Computed values

Within GGA-PBEsol, Ba2TiRuO6 (#123) (keeping the Sr2TiRuO6 lattice) is found to have a density of states within about 0.2 eV of the Fermi level of 0.368 states/eV per atom.
Within PBE+D3(BJ), Nb2SSe2Te (P3m1) (on the lattice of Mo2SSe2Te) is found to have a density of states within about 0.2 eV of the Fermi level of 1.155 states/eV per atom.
Within PBE+D3(BJ), Ba3Si (#193) is found to have a bulk modulus of 8 GPa.
LuVAg (Fmm2) was studied in revPBE, where its net moment equals 0.0 μB/atom.
Sc3In2N5 (#166) was studied in WC, where its calculated smallest direct gap equals 1.793 eV.
PbTiBr6 (#146) was studied in PBE+D3(BJ) (remark: doubtful), where its mean electron mass equals 4.59 m_e.
MgMn2O4 (Cmc21) was studied in SevenNet-l3i5 (machine-learned potential), where its volume equals 10 Å³/atom. In experiments on MgMn2O4 (I41/amd), the volume is 10.88 Å³/atom (diffraction).
ZrTa5C6 (C2/m) was studied in LAK, where its density of states within about 0.4 eV of the Fermi level equals 0.281 states/eV per atom.
Within LDA (VWN), Ru3Cu2 (#164) is found to have a density of states within about 0.2 eV of the Fermi level of 1.587 states/eV per atom and a largest spin moment on one atom of 0.000 μB.
Within rev-vdW-DF2, vanadyl molybdate (#85) (-1.2% (001) biaxial strain) is found to have a density of states within about 0.4 eV of the Fermi level of 0.192 states/eV per atom, a spin polarisation near the Fermi level of 28.56 %, a largest spin moment on one atom of 0.690 μB, an energy relative to the unstrained cell of 1.302 meV/atom and a mean in-plane stress, positive in tension of -0.948 GPa. Measurements on unstrained VMoO5 (P4/n) find an ordered moment of 0.41 μB (for V, 2 K, neutron powder diffraction).
A 2D form of gallium(II) telluride was studied in HSE03, where its ionization energy equals 5.6 eV.
Within GGA-PBE, VCoSi (#62) is found to have a density of states within about 0.4 eV of the Fermi level of 0.788 states/eV per atom.
Within MEAM (force field), MnFe3 (#10) is found to have a volume of 12 Å³/atom.
CuCNSe (#160) was studied in B3LYP, where its calculated band gap equals 3.4 eV.
indium(III) antimonide-I (-1% [001] uniaxial strain) was studied in optB88-vdW, where its energy relative to the unstrained cell equals 0.339 meV/atom and its uniaxial stress, positive in tension equals -0.313 GPa.
Within PBE+D3(BJ), GaVS2Se2 (Pm) (remark: doubtful) is found to have a largest spin moment on one atom of 0.330 μB.
Zn2Sc2O5 (#194) (-1.5% (11-20) biaxial strain) was studied in rigid-ion Morse (force field), where its volume equals 12 Å³/atom.
MgGa2P2 (#194) was studied in GGA-PBE, where its lowest optical phonon at the zone centre (negative if imaginary) equals 53.34 cm⁻¹.
Sc3AlN4 (P4/mmm) was studied in r²SCAN, where its bulk modulus equals 218 GPa.
TiHfCo2Si2 (#11) was studied in GGA-PBEsol, where its calculated band gap equals 0.0 eV.
Within optB88-vdW, AlB7N6As2 (#6) (keeping the AlB7N6P2 lattice) is found to have a density of states within about 0.4 eV of the Fermi level of 0.125 states/eV per atom.
millerite (NiS) (R3m) (+2% biaxial strain in the (0001) plane, other dimensions held) was studied in GGA-PBEsol, where its density of states within about 0.2 eV of the Fermi level equals 0.502 states/eV per atom, its energy relative to the unstrained cell equals 9.832 meV/atom and its mean in-plane stress, positive in tension equals 5.892 GPa.
VNi3Si8 (Cmmm) was studied in PET-OMat-S (machine-learned potential), where its volume equals 14 Å³/atom.
Within GGA-PBE, Pb2ZrNbO6 (#123) (+3% strain along the [110] axis, no transverse cell relaxation) is found to have a calculated band gap of 0.0 eV.